With r2SCAN, we obtain for tetragonal Cu2BeGeTe4 in I-4, No. 82 a net magnetic moment μ of 0.00 μB/atom.
Calculations on CdZn4Se4S in Imm2 with r2SCAN+rVV10 yield a net magnetic moment μ of 0.00 μB/atom.
Calculations on hexagonal LiBaSb(11-24) surface in P6_3/mmc, No. 194 with r2SCAN+rVV10 yield a specific surface energy of 0.69 J/m2.
Calculations on tetragonal GdVO4 in I4_1/amd, No. 141 with r2SCAN+U, with HSE06's ε∞ yield an ε(0) of 11.3.
Calculations on Ba3Hf2O7 in I4/mmm with r2SCAN yield an atomic volume of 15.8 Å3/atom.
With r2SCAN+rVV10, from the Fermi surface, we obtain for monoclinic Pb2BiTe2Se2 in C2/m, No. 12 a ⟨ħω_p⟩ of 2.19 eV.
Calculations on monoclinic Zn2As2O7 in C2/c, No. 15 with r2SCAN yield an E_f of -1.48 eV per atom.
With r2SCAN, we obtain for tetragonal Sr4Zn(001) surface in I4/mmm, No. 139 a specific surface energy of 0.38 J/m2.
Calculations on orthorhombic Hf3O3N2 in Cmcm, No. 63 with HSE06 yield a highest principal lattice thermal conductivity at 300 K from the Peierls–Boltzmann equation with the HSE06 hybrid functional of 18.39 W/m·K.
Calculations on Ta2B in I4/mcm with r2SCAN yield an atomic volume of 13.6 Å3/atom. When Ta2B (I4/mcm) is measured, the volume is 13.56 Å³/atom (diffraction).
Calculations on hexagonal ScIr3B2 in P6/mmm, No. 191 with r2SCAN, from the optical spectrum yield a conduction-electron plasma energy of 3.96 eV.
With r2SCAN, we obtain for tetragonal Al4C2SeS(101) surface in I-4, No. 82 a specific surface energy of 1.52 J/m2.
Calculations on monoclinic SrAlTaO5(100) surface in C2/c, No. 15 with r2SCAN yield a specific surface energy of 1.15 J/m2.
Calculations on the (10-10) surface of Rh2In5 in P63/mmc with r2SCAN+rVV10 yield a WF of 3.90 eV.
With r2SCAN+U, we obtain for melilite-type K2CoV2O7 (remark: without scattering by spins) a lattice thermal conductivity along the a axis at 300 K from the Boltzmann transport equation with r2SCAN+U of 1.28 W/m·K, a lattice contribution to the thermal conductivity along b at 300 K (Peierls–Boltzmann equation, r2SCAN with a Hubbard U correction) of 1.28 W/m·K, a lattice thermal conductivity along the c axis at 300 K (BTE, r2SCAN+U) of 0.60 W/m·K, a maximum directional κL at 300 K from the r2SCAN+U phonon Boltzmann transport equation of 1.28 W/m·K and a κl,avg (300 K, isotopically pure, BTE, r²SCAN+U) of 1.06 W/m·K.
With r2SCAN, for the best-conducting or the mean polarisation, we obtain for trigonal V6C5 (remark: above a zero of ε1 at 1.25 eV that is too damped to count) an Epl of the lowest plasmon mode (best-conducting or average polarization) of 12.41 eV.
Calculations on orthorhombic Ba6IrPd2 in Pnnm, No. 58 with r2SCAN yield a mass per unit volume of 5.13 g cm⁻³, an E_hull (compound itself excluded from the hull) of 17 meV per atom, a crystal binding energy relative to isolated atoms of 3.43 eV per atom and a total density of states (TDOS) at EF of 0.64 per eV per atom.
Calculations on ZnTe in F-43m (temperature: 300) with r2SCAN+rVV10 yield a c-axis phonon thermal conductivity κph at T = 300 K (Boltzmann transport equation, r²SCAN meta-GGA) of 20.58 W/m·K. In experiments on it, the thermal conductivity is 0.18 W/(cm K), or 18 W/(m K) (300 K, lattice part).
With HSE06, we obtain for half-Heusler TiPtSn a calculated Eg (direct) of 2.18 eV.
Calculations on orthorhombic ZrSi2 in Fddd, No. 70 with r2SCAN yield a shear modulus of 103 GPa and a Young's modulus of 245 GPa. When ZrSi2 (orthorhombic, Cmcm) is measured, the Young's modulus is 270 GPa.
With r2SCAN+rVV10, we obtain for trigonal AlSiO3(10-12) surface in P-31m, No. 162 a specific surface energy of 2.05 J/m2.
Calculations on orthorhombic AlO(OH) in Pmn2_1, No. 31 with r2SCAN yield an atomic volume of 7.0 Å3/atom. Experimentally, it has a volume of 7.05 Å³/atom (diffraction).
With r2SCAN+U, we obtain for monoclinic NaCu4O(PO4)2Cl in P2_1/c, No. 14 a net magnetic moment μ of 0.00 μB/atom.
Calculations on tetragonal TiZnGa2 in P4/mmm, No. 123 with r2SCAN yield a bulk modulus of 117 GPa.